Computed values

hybrid DFT (HSE06) run on tetragonal Sc₃Rh₂Pt [P4/mmm] finished: elastic stiffness c11 = 119.6 GPa, elastic stiffness c12 = 209.5 GPa, elastic stiffness c13 = 132.6 GPa, elastic stiffness c33 = 168.8 GPa, elastic stiffness c44 = 56.04 GPa
DFT (r2SCAN) run on Ba4CuNiF12 [C2/m] finished: ⟨d_NN⟩ (Ni site, 6-fold coordination) = 1.985 Å
DFT (r2SCAN) run on Ta4Os2NiPdSn4 [I-4], +1.5% biaxial strain in the (001) plane finished: average electron effective mass = 0.74 m_0
SG4 run on tetragonal RbAuF₄ [P4/mmm] finished: average volume per atom = 19.5 A^3/atom [measured: RbAuF4 (I4/mcm): volume = 18.86 Å³/atom (diffraction)]
DFT (r2SCAN) run on rhombohedral V₅Al₂C₃ [R-3m] finished: a = 2.898 Å, length of lattice vector c = 46.44 Å, volumetric mass density = 5.085 g/cc, average nearest-neighbor distance ⟨d_NN⟩ = 2.152 Å
hybrid DFT (HSE06) run on orthorhombic HfZr₂Ni₄Ge₄ [Immm], +1% axial strain along [100] at fixed cross-section finished: DOS within ~0.4 eV of E_F = 0.300 states/eV per atom, E_strain = 1.345 meV atom⁻¹, uniaxial stress (tension positive) = 2.861 GPa
MACE-MPA-0 (machine-learned potential) run on monoclinic Mg₃WN₄ [C2/m] finished: min. optical phonon freq. at Γ (imag. as negative) = 93.92 1/cm
DFT (r2SCAN) run on orthorhombic Ni₅Al₆ [Immm] finished: average volume per atom = 12.5 A^3/atom
DFT (r2SCAN) run on monoclinic C₄H₄As₈ [P2₁/c], P = 8 GPa finished: average volume per atom = 14.2 A^3/atom
SevenNet-0 (machine-learned potential) run on Ti4CuRh [P4/mmm] finished: K_0 = 140 GPa
DFT (r2SCAN) run on monoclinic In₂PdHg₂Cl₈ [C2/m] (remark: doubtful) finished: average electron effective mass = 1.98 m_0
DFT-PBEsol run on monoclinic MgCuAlTe₃ [Cm] (remark: doubtful) finished: orientationally averaged electronic relative permittivity ε_r,∞ = 8.449, mean long-wavelength refractive index = 2.907
hybrid DFT (HSE06) run on monoclinic Y₄N₂STe₂ [C2/m], ε_[001] = -0.8%, uniaxial finished: distance from Y to its farthest first-shell neighbor = 2.331 Å, mean strain normal to the load axis = 0.222 %
optPBE-vdW run on rhombohedral RbNiF₆ [R-3m] finished: average volume per atom = 15.1 A^3/atom
HSE06+D3 run on monoclinic AsS₂ [C2/m], ε_[010] = -1%, uniaxial finished: computed bandgap energy = 1.54 eV
Hartree-Fock run on orthorhombic Na₂CdBr₄ [Cmmm], -2.25% axial strain along [001] at fixed cross-section finished: median energy of optical excitations = 16.72 eV
evGW0@r²SCAN run on Na3TaF8 [C2/c], -1% biaxial strain in the (100) plane finished: computed bandgap energy = 10.06 eV
HSE06+BSE run on rhombohedral CsCl₃ [R-3m] finished: E_b (lowest direct exciton) = 3.924 eV, photon energy of the first optically allowed exciton resonance = 3.182 eV
OFR2 run on tetragonal MnFe₅Ga₄ [P4/mmm], +3.38% [100]/[001] shear strain finished: DOS within ~0.2 eV of E_F = 1.074 states/eV per atom, near-E_F spin polarization = -32.70 %, largest local spin magnetic moment μ_spin = 2.347 μ_B
revTPSS run on hexagonal ScAuSn [P-6m2] (remark: doubtful: it includes the strain energy of another functional's geometry) finished: formation energy per atom = -0.68 eV/atom
DFT (LDA) run on trigonal Sn₂TeSe₆ [P-31m] (remark: doubtful: the gap is so narrow that the bands may be inverted) finished: hole conductivity effective mass (directional harmonic mean) = 1.141 m_0
r²SCAN+D3(BJ) run on monoclinic Cu₂Te [P2₁/c] finished: elastic-constant Debye temperature T_D = 234.1 K [measured: Cu2Te (hexagonal, P6/mmm): Debye temperature = 220 K]
DD-RSH-CAM run on tetragonal CClP [I4mm] finished: computed E_g (direct) = 6.797 eV
PBEsol+SOC run on orthorhombic KUCuS₃ [Cmcm], ε_[001] = +1.5%, uniaxial finished: DOS within ~0.4 eV of E_F = 0.847 states/eV per atom, largest local spin magnetic moment μ_spin = 1.637 μ_B, maximum absolute local orbital moment = 2.276 μ_B